| Crystal | Space group | System | Functional | Remark | Result | observed |
|---|---|---|---|---|---|---|
| intermetallic Zn₂Ga₃ | I4/mmm, No. 139 | - | vdW-DF-cx | - | atomic volume 16 Å^3/atom | - |
| ScMg₂KSe₂S₂ | P-3m1, No. 164 | - | r2SCAN | - | formation energy -1.7 eV per atom | - |
| Sm₂NiO₄ (samarium nickel oxide) | P4₂/ncm, No. 138 | element: O | a learned potential, harmonic, on a structure that the potential relaxed and DFT didn't | - | MLIP-predicted lowest ω_opt(Γ) (< 0 if imaginary) 65 1/cm; highest Γ-point phonon frequency without LO-TO splitting (machine-learning potential) 729 1/cm; lowest phonon frequency at cell-doubling wavevectors from a machine-learning potential (negative if imaginary) 38 1/cm; wavenumber of the largest imaginary mode from a machine-learned force field (written as negative, 0 if absent) 0 1/cm; highest phonon frequency from a machine-learned interatomic potential 729 1/cm; mean phonon frequency ⟨ω⟩ (MLIP) 291 1/cm | - |
| VTiSiO₆ | P4₂nm, No. 102 | - | r2SCAN+U | - | min(E_non-FM) − EFM -2 meV per magnetic atom | - |
| KN₃H | P1, No. 1 | - | HSEsol | - | atomic volume 17 Å^3/atom | - |
| Fe₂Mo₃O₈ (iron molybdenum oxide) | P6₃mc, No. 186 | - | r2SCANh | - | calculated E_gap 1.1 eV | band gap 1.0 eV (polar hexagonal A2Mo3O8 (kamiokite type), single crystal, optical transmittance) |
| VNiOSeBr | Pmmn, No. 59 | - | r2SCAN | the magnetic order is undecided | total magnetic moment per atom 0.6 μB per atom | - |
| Ba₃Ti₂O₇ (barium titanium oxide) | Fmm2, No. 42 | - | r2SCAN | - | highest piezoelectric coupling k² for thickness-longitudinal vibration 33.5 %; piezoelectric charge coefficient d33 along the direction of its maximum 64.7 pC/N; maximum longitudinal piezoelectric stress coefficient 4.88 C/m2; maximum e31,f 4.55 C/m2; highest longitudinal piezoelectric g constant 92.9 mV m/N; maximum piezoelectric energy-harvesting FOM (e31,f)²/(ε_0ε_r) 30.1 GPa | - |
| intermetallic Ca₅Ni₂In | I4/mcm, No. 140 | - | r2SCAN, for the best-conducting or the mean polarisation | above a zero of ε1 at 5.03 eV that is too damped to count | lowest plasmon energy for the electric field along the most conductive direction or averaged over directions 10.46 eV | - |
| Ba2ZrWO6 | Fm-3m | - | r2SCAN | - | atomic volume 14 Å^3/atom | - |
| TiSiSe | P4/nmm, No. 129 | - | HSE06 | - | calculated E_gap 0.0 eV | - |
| ordered In₀.₅Al₀.₅As | Pna2₁, No. 33 | - | HSE06 | - | atomic volume 25 Å^3/atom | - |
| SnI₂ (tin diiodide) | Fd-3m, No. 227 | spin polarization neglected | r2SCAN+rVV10 | - | calculated density 5.01 g cm⁻³; cohesive energy of the solid 2.64 eV per atom | SnI2 (C2/m): cohesive energy 2.27 eV per atom (heats of formation); SnI2 (monoclinic, C2/m): density 5.28 g/cm³ |
| Ba₃Al₄O₉ (barium aluminum oxide) | P-1, No. 2 | temperature: 300, mass of: Ba, mass: 207.2 | Boltzmann equation in r2SCAN, with Ba's mass set to 207.2 | - | κl,avg (300 K, BTE, r2SCAN, mass of one element modified) 2.50 W/(m·K); largest principal value of the r2SCAN BTE lattice thermal conductivity tensor at 300 K with the mass of one element artificially altered 2.84 W/(m·K); lowest directional κL at 300 K (r2SCAN, phonon BTE, mass of one element altered) 2.15 W/(m·K); κ_lat anisotropy ratio (max/min) at 300 K from the r2SCAN phonon BTE with mass substitution on a single element 1.32; isotopically pure average lattice thermal conductivity at 300 K (r2SCAN, BTE, one element's mass changed) 2.50 W/(m·K); mean relative phonon linewidth at 300 K (BTE, r2SCAN, one element's mass changed) 1.98 % | - |
| Gd₃ScO₆ (gadolinium scandium oxide) | Cmc2₁, No. 36 | - | r2SCAN | - | lowest zone-center optical phonon frequency 75 1/cm | - |
| ordered PbAs₀.₂₅P₀.₇₅ | P-3, No. 147 | temperature: 300 | r2SCAN+rVV10 | - | lattice thermal conductivity along the most conductive direction at 300 K (BTE, r2SCAN) 1.37 W/(m·K); isotope-pure κph at T = 300 K, averaged over directions (BTE, r2SCAN) 1.12 W/(m·K); four-phonon scattering rate of heat-carrying phonons normalized to their total rate at 300 K (Boltzmann equation, r2SCAN functional) 10.2 %; thermal-conductivity-weighted median phonon mean free path at 300 K from r2SCAN BTE calculations 58.9 nm; lattice contribution to the thermal conductivity along a at 300 K (Boltzmann transport, r2SCAN functional) 1.37 W/(m·K); component of the lattice thermal conductivity tensor along b at 300 K (DFT-r2SCAN, BTE) 1.37 W/(m·K) | - |
| PdBr₂ (palladium dibromide) | Pnnm, No. 58 | - | HSE06 | - | calculated E_gap 1.9 eV | - |
| Be₃WN₄ (beryllium tungsten nitride) | Pmn2₁, No. 31 | temperature: 300 | Boltzmann equation in PET-MAD, on a structure that the potential relaxed and DFT didn't | - | direction-averaged lattice thermal conductivity at 300 K from the phonon BTE with a machine-learning interatomic potential 34.35 W/(m·K); BTE-calculated κ_latt in the direction of easiest heat flow at 300 K (ML interatomic potential) 38.61 W/(m·K); min. principal κL (300 K, BTE, MLIP) 30.96 W/(m·K); ratio of κL along the most conductive direction to that along the least conductive at 300 K (Boltzmann transport, ML interatomic potential) 1.25; average isotopically pure lattice thermal conductivity at 300 K (BTE, machine-learning potential) 35.40 W/(m·K); average phonon linewidth as a percentage of frequency at 300 K from a BTE calculation with a machine learning potential (MLP) 0.50 % | - |
| Dy₂Ni₂PbSb (dysprosium nickel lead antimonide) | P-4m2, No. 115 | - | r2SCAN, with independent particles | - | extinction coefficient k of the film at 365 nm 1.82; thin-film refractive index (n) at λ = 365 nm 3.21 | - |
| WBO3 | P63/m | - | r2SCAN+U | - | K0 66 GPa | - |
| HgGe₃Si₄As₂ | P-3m1, No. 164 | - | self-consistent phonons (a learned potential corrected by r2SCAN+rVV10, on DFT's structure as the potential relaxed it when warm) | - | lowest static phonon frequency among unit-cell-doubling modes at 300 K from SCPH using an r²SCAN-corrected interatomic potential 17 1/cm; static frequency of the lowest-lying zone-centre optic mode at 300 K by SCPH with an interatomic potential corrected to the r2SCAN level 11 1/cm; static frequency of the lowest zone-center optical phonon, if polar, at 300 K (SCPH, r2SCAN-corrected potential) 11 1/cm; SCPH lowest static phonon frequency of the superlattice at 300 K with an interatomic potential corrected to the r2SCAN level 11 1/cm; vibrational free energy at 300 K from SCPH with an r2SCAN-corrected potential -12.7 meV per atom | - |
| Cr₃Rh₂O₁₂ (chromium rhodium oxide) | P2₁/c, No. 14 | - | r2SCAN+U | - | calculated density 3.91 g cm⁻³; decomposition energy ΔEd (compound minus competing phases) 44 meV per atom | - |
| Ca2TaNbO4F2 | Pbcm | - | r2SCAN | - | shear modulus μ 74 GPa; E 187 GPa | - |
| ZnCoS₂ (zinc cobalt sulfide) | Pmc2₁, No. 26 | - | Boltzmann equation in r2SCAN+rVV10 | - | ratio of coherence conductivity κc to total lattice thermal conductivity κL at 300 K (BTE with the r2SCAN functional) 0.34 %; average frequency-normalised phonon linewidth at 300 K (Boltzmann transport, r2SCAN) 1.25 % | - |
| BaZnOS | Cmcm | - | HSE06 | - | formation energy -1.9 eV per atom | - |
| NaCuO₂ (sodium cuprate(III)) | Pnma, No. 62 | temperature: 300 | r2SCAN+U | - | lattice thermal conductivity along the most conductive direction at 300 K (BTE, r2SCAN+U) 33.00 W/(m·K); r2SCAN+U BTE mean phonon thermal conductivity at 300 K neglecting phonon-isotope scattering 13.81 W/(m·K); Γ_4ph/Γ_total of heat-carrying phonons at 300 K (r2SCAN+U, BTE) 12.8 %; r2SCAN+U BTE phonon MFP at 50% thermal conductivity accumulation at 300 K 19.0 nm; lattice thermal conductivity along the a axis at 300 K from the Boltzmann transport equation with r2SCAN+U 3.64 W/(m·K); r2SCAN+U phonon thermal conductivity in the b direction at 300 K from the Boltzmann transport equation 33.00 W/(m·K) | - |
| TlAcO3 | P21/m | - | HSE06 | - | calculated min. direct gap 2.74 eV | - |
| Cu3Ti2O6 | C2/m | - | HSE06 | relaxed again to a volume 12% larger than its try's | position of the strongest IR peak (HSE06) 289 1/cm; HSE06 IIR of the most intense line 3807 km/mol per formula unit; ΣI_IR/V (all modes, HSE06) 74.45 km/mol per Å³; fraction of the total IR intensity in the strongest line (HSE06) 34 %; HSE06 maximum zone-center phonon frequency without the non-analytical term correction 864 1/cm | - |
| LiHfFeAs (lithium hafnium iron arsenide) | F-43m, No. 216 | - | r2SCAN+rVV10 | - | calculated density 10.07 g cm⁻³; decomposition energy ΔEd (compound minus competing phases) 416 meV per atom; cohesive energy of the solid 4.39 eV per atom | - |
| gamma-germanium monotelluride | Pnma, No. 62 | - | r2SCAN+rVV10 with independent particles and HSE06's gap | - | spread in the absorption edge across light polarizations 0.09 eV; independent-particle electronic dielectric constant 47.24; theoretical maximum solar cell efficiency for a film 500 nm thick 17.4 %; absorption coefficient at 589 nm 157.00 per μm | GeTe (R3m): electronic permittivity 36 (295 K) |
| CaLa₂CeN₄ (calcium lanthanum cerium nitride) | C2/m, No. 12 | temperature: 600, bands: hse06, carriers: electrons, doping: 19 | perturbation theory (r2SCAN) | - | high-frequency dielectric constant ε∞ used in the AMSET calculation 9.0 | - |
| Al₃ZnSiN₅ | P1, No. 1 | - | r2SCAN | - | calculated min. direct gap 4.14 eV | - |